* marcasite-type FeSe2 [Pnnm]: PBE bulk modulus B 116 GPa [lab value: bulk modulus 114.1 GPa (marcasite-type orthorhombic, single crystal, 300 K, single-crystal X-ray microdiffraction in diamond anvil cell)]
* monoclinic NaBiO2 [C2/c]: PBE lowest zone-center optical phonon frequency (negative if imaginary) 71.52 1/cm
* orthorhombic ordered W0.25Mo0.75S2 [Pmm2], -1.2% (010) biaxial strain: PBE+D3(BJ) volume 17.0 A^3/atom
* Ge5Si3 [P3m1]: PBE0 theoretical lowest direct band-gap energy E_dir 1.581 eV
* Y3Sc2AlN6 [P3m1], P3m1 order with 21% unlike pairs: PET-MAD-S 1.6 (machine-learned potential) relative energy vs. the P3m1 ordering with 29% heteroatomic pairs 4.381 meV/atom
* trigonal ordered Sn0.5Si0.5C [P3m1], +3% [1-100] uniaxial strain: PBEsol volume 13.3 A^3/atom
* monoclinic Ge2Sn3SiN8 [Pm], -0.75% (100) biaxial strain: r²SCAN unit-cell parameter a 8.396 Å, b lattice parameter 3.192 Å, lattice parameter c 8.372 Å, density 5.442 g/cm³, average nearest-neighbor distance 1.858 Å, distance from nitrogen to the closest atom in its first coordination shell 1.729 Å
* monoclinic ordered Sc0.5Ga0.5N [Cm]: LDA volume 12.1 A^3/atom